Calculated properties

PET-OMAD-S (machine-learned potential) predicts that Ti2HfCN2 (space group Imm2) has a volume per atom of 10.3 A^3/atom.
DFT-r2SCAN gives HfTi3C2N2 (space group I4/mmm) a volume per atom of 10.4 A^3/atom.
DFT-r2SCAN gives Sr2Lu2Cu2Se3S3 (space group Cm) a volume per atom of 22.4 A^3/atom.
CHGNet 0.3.0 (machine-learned potential) predicts that Sr2CuZnO4 (space group P4/mmm) has a volume per atom of 16.0 A^3/atom.
SevenNet-0 (machine-learned potential) gives CdGaSbTe (space group R3m) (ε_biax = +2.25% in the (0001) plane) a volume per atom of 34.3 A^3/atom.
DFT-r2SCAN predicts that ordered PbGe0.25Sn0.75 (space group Cmm2) (+3.6% axial strain in the [001] direction) has a volume per atom of 37.2 A^3/atom.
DFT-PBEsol gives CsMgBi (space group P4/nmm) a volume per atom of 37.4 A^3/atom.
DFT-HSE06 predicts that SrRuIrSe6 (space group P312) has a volume per atom of 22.6 A^3/atom.
DFT-PBEsol gives LiBaAlSb2 (space group I-4m2) a volume per atom of 27.1 A^3/atom.
r²SCAN+rVV10 predicts that SnSc4Te7 (space group P-3m1) has a volume per atom of 30.4 A^3/atom.
DFT-r2SCAN gives AgInTe2 (space group I-42d) a volume per atom of 34.1 A^3/atom. Experimentally, it has a volume of 33.02 Å³/atom (diffraction).
PET-MAD-S 1.6 (machine-learned potential) gives YRu2P2 (space group I4/mmm) a volume per atom of 15.5 A^3/atom.
DFT-HSE06 gives Ba3Zn2Sb4 (space group C2/m) a volume per atom of 33.7 A^3/atom.
DFT (LDA) gives antiperovskite Sc3InN (space group Pm-3m) a volume per atom of 16.7 A^3/atom. Measurements on Sc3InN (Pm-3m) find a volume of 17.60 Å³/atom (diffraction).
OFR2 gives ordered W0.5Mo0.5Rh (space group Cmmm) a volume per atom of 14.4 A^3/atom.
DFT (LDA) predicts that Mg2TiZn6 (space group P6/mmm) has a volume per atom of 14.9 A^3/atom.